| formula | symmetry | system | theory | remark | highest phonon wavenumber at q = 0 (without LO–TO splitting) [cm-1] | lab value |
|---|---|---|---|---|---|---|
| W2ZrN3 | I4/mmm, #139 | - | SevenNet-0 (machine-learned potential) | without LO-TO splitting | 639 | - |
| MoS2 (molybdenum disulfide) | - | two-dimensional structure | DFT (PBE) | without LO-TO splitting | 459 | - |
| VZrN2 | P3m1, #156 | constrained to the NbVN2 lattice | DFT (PBE) | without LO-TO splitting | 619 | - |
| cubic cadmium telluride | - | constrained to the HgTe lattice | AM05 | without LO-TO splitting | 135 | unstrained CdTe (F-43m): highest zone-centre phonon 141 cm⁻¹ (Raman scattering) |
| NaAlH4 (sodium alanate) | I4_1/a, #88 | -1.5% (001) biaxial strain | DFT (PBE) | without LO-TO splitting | 1765 | unstrained NaAlH4 (I41/a): highest zone-centre phonon 1762 cm⁻¹ (Raman) |
| InNaS2 | R-3m, #166 | constrained to the NaBiS2 lattice | DFT (PBEsol) | without LO-TO splitting | 246 | InNaS2 (rhombohedral layered, R-3m): highest zone-centre phonon 293 cm⁻¹ (film, 300 K, Raman) |
| alpha-titanium | P6_3/mmc, #194 | - | r2SCAN meta-GGA | without LO-TO splitting | 173 | - |
| orthorhombic perovskite barium titanate | - | at 5 gigapascals | DFT (PBEsol) | without LO-TO splitting | 506 | BaTiO3 (Amm2) at ambient pressure: highest zone-centre phonon 532 cm⁻¹ (Raman scattering) |
| Ga3AlAs2Bi2 | Cm, #8 | constrained to the Ga3AlAs2Sb2 lattice | DFT (PBEsol) | without LO-TO splitting | 366 | - |
| Zn2AgMg | Fm-3m, #225 | at 4 gigapascals | DFT (PBEsol) | without LO-TO splitting | 265 | - |
| TiHfSrBaO6 | Pmmm, #47 | - | DFT (PBEsol) | without LO-TO splitting | 789 | - |
| Ga3ScCdMgO8 | R3m, #160 | - | SevenNet-l3i5 (machine-learned potential) | without LO-TO splitting | 671 | - |